{"compound": "monoclinic Hf2ZrCaO7", "space_group": "C2, #5", "system": "(001) in-plane biaxial strain of -1%", "method": "r²SCAN+rVV10", "strain energy Es [meV atom⁻¹]": 1.820, "direction-averaged in-plane stress σip (positive for tension) [GPa]": -1.954}
{"compound": "rhombohedral Nb3Mo2TiC3", "space_group": "R3, #146", "method": "MACE-MPA-0 (machine-learned potential)", "frequency of the lowest Γ-point optical mode (negative values denote imaginary frequencies) [cm-1]": 136.8}
{"compound": "W3Si2Ge4", "space_group": "C2", "method": "SG4", "formation energy referenced to the P6222 phases of WSi2 and WGe2 [meV atom⁻¹]": 24.85}
{"compound": "orthorhombic Ca2Sr2AsS2Cl", "space_group": "Imm2, #44", "method": "PET-MAD-S 1.6 (machine-learned potential)", "atomic volume [Å3/atom]": 26.7}
{"compound": "ZnAs2", "space_group": "Pna21", "method": "HSE", "calculated minimum direct band gap [eV]": 1.820, "measured": "ZnAs2 (P21/c): band gap 0.98 eV (300 K, exciton line in transmission plus binding energy)"}
{"compound": "trigonal NbHfZrN3", "space_group": "P3m1, #156", "system": "(0001) in-plane biaxial strain of -1.5%", "method": "HSE", "atomic volume [Å3/atom]": 11.1}
{"compound": "tetragonal InZn2AgSe4", "space_group": "I-42m, #121", "method": "SevenNet-0 (machine-learned potential)", "second-order elastic constant C44 [GPa]": 18.29, "ν_VRH": 0.367, "polycrystalline P-wave velocity [km/s]": 3.554, "vt (polycrystal) [km/s]": 1.631, "Debye temperature from elastic wave velocities [K]": 184.0}
{"compound": "cubic In2CaO4", "space_group": "Fd-3m, #227", "method": "SevenNet-0 (machine-learned potential)", "polycrystalline P-wave velocity [km/s]": 5.637, "vt (polycrystal) [km/s]": 2.650, "Debye temperature from elastic wave velocities [K]": 361.8}
{"compound": "hexagonal In2Sb", "space_group": "P63/mmc, #194", "method": "r²SCAN", "remark": "doubtful: the k-mesh, or the interpolation on it, may be too coarse", "a [Å]": 5.375, "c-axis lattice parameter [Å]": 6.530}
{"compound": "rhombohedral Bi2SrS4", "space_group": "R-3m, #166", "method": "r²SCAN+rVV10+SOC", "enthalpy of formation [eV per atom]": -0.96}
{"compound": "chalcopyrite AlAgS2", "system": "at a pressure of 0.5 GPa", "method": "MACE-MPA-0+D3(BJ) (machine-learned potential)", "atomic volume [Å3/atom]": 20.7, "measured": "AlAgS2 (I-42d) at ambient pressure: volume 20.80 Å³/atom (diffraction)"}
{"compound": "tetragonal Ga2AlZr", "space_group": "P4/mmm, #123", "method": "SevenNet-l3i5 (machine-learned potential)", "frequency of the lowest Γ-point optical mode (negative values denote imaginary frequencies) [cm-1]": 82.68}
{"compound": "tetragonal Al3Nb2", "space_group": "P4/m, #83", "system": "fixed Zr2Al3 cell", "method": "PBEsol+DMFT", "highest long-lived on-site d-electron moment in the paramagnetic (PM) phase [μB]": 0.146, "largest instantaneous d-shell moment m_inst [μB]": 1.742, "QP mass enhancement": 1.120}
{"compound": "m-NbLaO4", "system": "(010) in-plane biaxial strain of +2%", "method": "HSE", "calculated energy band gap [eV]": 5.30, "measured": "unstrained NbLaO4 (monoclinic fergusonite, C2/c): band gap 4.35 eV (powder, UV-vis diffuse reflectance)"}
{"compound": "tetragonal In3AuTa4", "space_group": "P4/mmm, #123", "method": "optB88-vdW", "atomic volume [Å3/atom]": 19.1}
{"compound": "rhombohedral GaHgPdBa", "space_group": "R3m, #160", "method": "N12", "remark": "without LO-TO splitting", "highest optical phonon frequency at Γ [cm-1]": 158}
{"compound": "hexagonal Zr3N", "space_group": "P6322, #182", "method": "r²SCAN+SOC", "mean density of states in a window of roughly ±0.4 eV centred on EF [states/eV per atom]": 0.634}
{"compound": "orthorhombic ZnRuMg2", "space_group": "Imm2, #44", "method": "r²SCAN", "enthalpy of formation [eV per atom]": -0.07}
{"compound": "tetragonal GaCaSiN", "space_group": "P4/nmm, #129", "method": "HISS+SOC", "calculated energy band gap [eV]": 0.00}
{"compound": "La2Ag3Si", "space_group": "Pmm2", "method": "GGA-PBEsol", "remark": "without LO-TO splitting", "highest optical phonon frequency at Γ [cm-1]": 276}
{"compound": "tetragonal ZnAuAl2Ba", "space_group": "I4mm, #107", "method": "GGA-PBEsol", "atomic volume [Å3/atom]": 21.9}
{"compound": "trigonal ZnHgMg4O6", "space_group": "P-3m1, #164", "method": "HSE", "enthalpy of formation [eV per atom]": -2.10}
{"compound": "orthorhombic Ca4NAsTe", "space_group": "Cmcm, #63", "method": "SOGGA11", "effective mass of electrons [m_e]": 0.32}
{"compound": "rhombohedral InZr2S", "space_group": "R3m, #160", "method": "GGA-PBEsol", "frequency of the lowest Γ-point optical mode (negative values denote imaginary frequencies) [cm-1]": 84.78, "ρph(300 K) in the ab plane [uOhm cm]": 28.10, "c-axis resistivity due to electron-phonon scattering at 300 K [uOhm cm]": 92.21, "electron-phonon coupling strength λ": 0.393, "electron mean free path (EMFP) at 300 K [nm]": 4.866}
{"compound": "KRbLaYTe4", "space_group": "P2/m", "system": "+0.8% biaxial strain in the (001) plane", "method": "HSE", "calculated energy band gap [eV]": 2.18}
{"compound": "orthorhombic Al2PtRh", "space_group": "Cmmm, #65", "method": "SevenNet-0 (machine-learned potential)", "remark": "doubtful: it relaxed to a cell whose proportions differ from the given one's by over 8%", "G_VRH [GPa]": 25.45, "Young's modulus (Voigt–Reuss–Hill average) [GPa]": 73.12, "ν_VRH": 0.436, "polycrystalline P-wave velocity [km/s]": 4.661, "vt (polycrystal) [km/s]": 1.566, "Debye temperature from elastic wave velocities [K]": 219.7}
{"compound": "rhombohedral Ga2In3B2As7", "space_group": "R3m, #160", "system": "fixed In3Ga2B2P7 cell", "method": "r²SCAN", "frequency of the lowest Γ-point optical mode (negative values denote imaginary frequencies) [cm-1]": 23.73}
{"compound": "rhombohedral Bi4Te3", "space_group": "R-3m, #166", "method": "rVV10", "remark": "without LO-TO splitting", "highest optical phonon frequency at Γ [cm-1]": 129}
{"compound": "FeRh4", "space_group": "I4/m", "method": "HSE", "remark": "not the ground state", "atomic volume [Å3/atom]": 13.5}
{"compound": "tetragonal Nb2ScSi", "space_group": "P4/mmm, #123", "system": "fixed ScNb2Al cell", "method": "BEEF-vdW", "calculated energy band gap [eV]": 0.00}
{"compound": "monoclinic ordered BaAgI0.5Br2.5", "space_group": "Cm, #8", "method": "GGA-PBEsol", "enthalpy of formation [eV per atom]": -1.52}
{"compound": "YAgSe2", "space_group": "P3m1", "method": "rMGGAC", "directional harmonic mean hole mass ⟨1/mh*⟩⁻¹ [m_e]": 0.835}